Calculated properties

1. rock-salt CaTe (Fm-3m): DFT-LDA shear modulus (Hill average) 27.60 GPa, Young's modulus (Hill average) 68.60 GPa, elastic constant C11 104.9 GPa, elastic constant C12 14.25 GPa, elastic constant C44 19.56 GPa, highest zone-centre vibration of the computed cell 182.5 cm⁻¹
2. argutite (GeO₂): DFT (PBEsol) shear modulus (Hill average) 133.5 GPa, Young's modulus (Hill average) 335.7 GPa, elastic constant C11 296.2 GPa, elastic constant C12 171.8 GPa, elastic constant C13 166.8 GPa [lab value: shear modulus = 150.9 GPa (rutile, 293 K, Hill average of single-crystal elastic constants, ultrasonic pulse), Young's modulus = 378 GPa (tetragonal, isotropic average), C11 = 337.2 GPa (single crystal, ultrasonics), C12 = 188.2 GPa (rutile structure, 298 K), C13 = 187.4 GPa (single crystal, ultrasonics)]
3. gallium arsenide GaAs, +1.2% strain applied along the [110] axis: DFT (PBEsol) shear modulus (Hill average) 42.67 GPa, Young's modulus (Hill average) 105.8 GPa, energy relative to the unstrained cell 1.019 meV/atom, Poisson's ratio (Hill average) 0.240, longitudinal speed of sound in a polycrystal 4.872 km/s [lab value: unstrained GaAs (F-43m): shear modulus = 46.6 GPa, Young's modulus = 124 GPa, Poisson's ratio = 0.24, longitudinal speed of sound = 5.2 km/s (293 K)]
4. hexagonal diamond Si, -3% isotropic strain within the (101̄0) plane: DFT (PBEsol) shear modulus (Hill average) 55.23 GPa, Young's modulus (Hill average) 142.0 GPa, energy relative to the unstrained cell 24.75 meV/atom, mean in-plane stress, positive in tension -6.572 GPa, Poisson's ratio (Hill average) 0.286, longitudinal speed of sound in a polycrystal 8.694 km/s [lab value: unstrained Si (Fd-3m): shear modulus = 68.1 GPa (isotropic-solid value), Young's modulus = 170 GPa, longitudinal speed of sound = 9.04 km/s; unstrained Si (cubic, Fd-3m): Poisson's ratio = 0.28]
5. scandium indium nitride ScInN₂ (No. 123): PET-OMAD-S (machine-learned potential) shear modulus (Hill average) 116.5 GPa, Young's modulus (Hill average) 288.0 GPa, highest zone-centre vibration of the computed cell 523.7 cm⁻¹, energy of mixing from ScN and InN in the Fm-3m structure 81.38 meV/atom, Poisson's ratio (Hill average) 0.236, longitudinal speed of sound in a polycrystal 7.178 km/s
6. Ga2AlP2As (Cm): PET-OMat-S+D3(BJ) (machine-learned potential) shear modulus (Hill average) 45.57 GPa, Young's modulus (Hill average) 114.5 GPa, Poisson's ratio (Hill average) 0.256, Vickers hardness (empirical estimate) 6.881 GPa, longitudinal speed of sound in a polycrystal 5.903 km/s, transverse speed of sound in a polycrystal 3.379 km/s
7. rock-salt PbTe (Fm-3m): PET-OMAD-S (machine-learned potential) shear modulus (Hill average) 19.82 GPa, Young's modulus (Hill average) 50.95 GPa, elastic constant C11 114.9 GPa, elastic constant C12 1.93 GPa, elastic constant C44 8.03 GPa, highest zone-centre vibration of the computed cell 71.53 cm⁻¹ [lab value: shear modulus = 22.6 GPa, Young's modulus = 58 GPa, C11 = 107.2 GPa (single crystal, 298 K, adiabatic), C12 = 7.64 GPa (single crystal, 303.2 K), C44 = 13 GPa (altaite, 298 K)]
8. sodium gold telluride NaAuTe (No. 194): DFT (PBEsol) shear modulus (Hill average) 13.60 GPa, Young's modulus (Hill average) 36.27 GPa, elastic constant C11 111.8 GPa, elastic constant C12 71.18 GPa, elastic constant C13 12.57 GPa, elastic constant C33 25.26 GPa
9. TiNbMo₂ intermetallic (No. 10): MACE-MPA-0 (machine-learned potential) shear modulus (Hill average) 62.77 GPa, Young's modulus (Hill average) 171.4 GPa, Poisson's ratio (Hill average) 0.365, longitudinal speed of sound in a polycrystal 5.929 km/s, transverse speed of sound in a polycrystal 2.734 km/s, elastic Debye temperature 360.6 K
10. LiH (Fm-3m): DFT-LDA shear modulus (Hill average) 48.82 GPa, Young's modulus (Hill average) 104.6 GPa, elastic constant C11 101.2 GPa, elastic constant C12 10.43 GPa, elastic constant C44 51.27 GPa, Poisson's ratio (Hill average) 0.071 [lab value: shear modulus = 36 GPa (isotropic average of measured elastic constants), Young's modulus = 79.3 GPa (polycrystal, 298 K, 7Li isotope, Voigt average of single-crystal constants, ultrasound), C11 = 63.6 GPa (single crystal, ultrasonic sound velocity), C12 = 14.93 GPa (single crystal, 298 K, 7Li isotope, adiabatic), C44 = 46.37 GPa (B1, single crystal, 298 K), Poisson's ratio = 0.106 (isotropic average of measured elastic constants)]
11. In₂AlSbAs₂ (No. 119): PET-OMAD-S (machine-learned potential) shear modulus (Hill average) 23.17 GPa, Young's modulus (Hill average) 60.43 GPa, elastic constant C11 86.46 GPa, elastic constant C12 26.29 GPa, elastic constant C13 41.50 GPa, elastic constant C33 71.24 GPa
12. In₂NP (No. 115): DFT (PBEsol) shear modulus (Hill average) 35.39 GPa, Young's modulus (Hill average) 94.01 GPa, elastic constant C11 151.9 GPa, elastic constant C12 49.61 GPa, elastic constant C13 75.43 GPa, elastic constant C33 116.9 GPa